First-principles data

Formula; Symmetry; Case; lab value; Functional; Remark; Result
Ba2 O4 Sn1; Pbam; -; -; rigid-ion Morse (force field); "doubtful: it relaxed to a cell whose proportions differ from the given one's by over 8%; without LO-TO splitting"; highest zone-center phonon frequency 671 cm⁻¹
Ni3 Si1; I4/mmm; lattice fixed to that of Ni3Ge; -; r2SCAN meta-GGA; -; "density of states within about 0.2 eV of the Fermi level 0.675 states/eV per atom; mean Fermi velocity 3.514 10⁵ m/s; largest spin moment on one atom 0.000 μB; Drude plasma energy (mean over directions) 5.164 eV; Drude plasma energy (in the basal plane) 4.265 eV; Drude plasma energy (along c) 6.604 eV"
Au2CdSiSe2STe; Cm; -; -; r2SCAN meta-GGA; -; formation energy -0.3 eV per atom
full-Heusler TiFe2Ge; -; -; -; RPA@r2SCAN; -; formation energy -0.4 eV per atom
Co2 Sb2 Ti1 V1; P-4m2; -; -; MS0; -; calculated band gap 0.0 eV
V2GeSi3; Amm2; on the lattice of W2GeSi3; -; r2SCAN meta-GGA; -; "electron-phonon coupling constant λ 0.297; electrons' mean free path at 300 K 8.543 nm"
Cs2LiBiCl6; Fm-3m; -; -; optB88-vdW; -; calculated smallest direct gap 3.866 eV
CuAu-ordered CuInS2; P-4m2; +1% biaxial strain in the (001) plane, other dimensions held; unstrained CuInS2 (I-42d): highest zone-centre phonon 328 cm⁻¹ (infrared spectroscopy); PET-MAD-S 1.6+D3(BJ) (machine-learned potential); without LO-TO splitting; highest zone-center phonon frequency 302 cm⁻¹
Fe3 Pt8 Ru1; C2/m; -; -; PBEsol+DMFT; not the ground state; "largest lasting moment of a d shell in the paramagnet 2.728 μB; largest instantaneous moment of a d shell 2.925 μB"
C6 Y1; R-3m; lattice fixed to that of CaC6; -; DFT (PBEsol); -; calculated band gap 0.0 eV
SrCuAsF; P4/nmm; -; -; vdW-DF2; -; "density of states within about 0.2 eV of the Fermi level 0.483 states/eV per atom; shear modulus (Hill average) 23.25 GPa; Young's modulus (Hill average) 60.76 GPa; elastic constant C11 96.91 GPa; elastic constant C12 29.89 GPa; elastic constant C13 41.96 GPa"
Ba1 Cl6 Na2 Sn1; R3; -; -; DFT (PBEsol); -; bulk modulus 19 GPa
Al3 Rh4 Ti1; I4/mmm; -; -; r2SCAN meta-GGA; -; density of states within about 0.2 eV of the Fermi level 0.584 states/eV per atom
Ge1 N1 Na1; P63mc; -; -; PET-OMAD-S (machine-learned potential); -; volume 14 Å³ per atom
Ag2 Pb1 Se2; P-3m1; -; -; HSE12s; -; calculated smallest direct gap 1.116 eV
Ge1 I2 Sr4 Te1; P2/m; -1.5% strain applied along the [100] axis; -; HSE06 hybrid DFT; -; calculated band gap 0.7 eV
Y2Rh3Zn; R-3m; -; -; DFT (PBEsol); -; volume 17 Å³ per atom
O6 Si1 Sn2 Zr1; R3; -; -; HSE06 hybrid DFT; -; "calculated smallest direct gap 3.893 eV; hole mass (harmonic mean over directions) 0.458 m_e"
TiMnRhSn; F-43m; on the lattice of TiMnRhGe; -; r2SCAN meta-GGA; -; net magnetic moment 0.0 μB per atom
Nb1 Ni1 Te1; P3m1; lattice fixed to that of NiSbTe; -; HSE06 hybrid DFT; -; net magnetic moment 0.3 μB per atom
Al9 Ta2 W1; Fmmm; -; -; r2SCAN meta-GGA; -; formation energy -0.3 eV per atom
Ag1 Al1 C4 N2 P2; Cmm2; -; -; AM05; -; calculated smallest direct gap 3.225 eV
Ca1 I4 Tl2; C2/m; -; -; HSE06 hybrid DFT; doubtful: the cell's symmetry or starting geometry may have kept it from a lower structure; calculated band gap 3.2 eV
Hg2 Se4 Te1 Zn3; R3m; -; -; BEEF-vdW; -; formation energy -0.4 eV per atom
La1 Pd1 Sb1; F-43m; -; -; r2SCAN meta-GGA; -; bulk modulus 83 GPa
AgInTe2; I-42m; -0.5% biaxial strain in the (110) plane; "unstrained AgInTe2 (I-42d): electronic permittivity 6.48 (300 K, E perpendicular to [111]); unstrained AgInTe2 (chalcopyrite, I-42d): refractive index 3.4"; r2SCAN meta-GGA; -; "lowest optical phonon at the zone centre (negative if imaginary) 32.71 cm⁻¹; mean electronic relative permittivity 7.777; long-wavelength refractive index (mean over directions) 2.789"
SrCu2Ga; R-3m; -; volume 20.96 Å³/atom (diffraction); MACE-MPA-0 (machine-learned potential); -; volume 22 Å³ per atom
CaYAgSSe2; Cmcm; -; -; DD-RSH-CAM; -; calculated smallest direct gap 3.011 eV
Al1 Cu2 In1 S1 Se3; P1; -; -; DFT-LDA; -; formation energy -0.6 eV per atom
Cs1 I6 In1 Rb2; R3; -; -; HSE06 hybrid DFT; -; mean electron effective mass 0.74 electron masses
As6 Ba1 Ca3 Sr2; R32; -; -; SCAN; -; formation energy -1.2 eV per atom
C1 Mo1 O2 Ta2; Pm; -; -; r2SCAN meta-GGA; -; mean distance from the O site to its 5 nearest neighbours 2.228 Å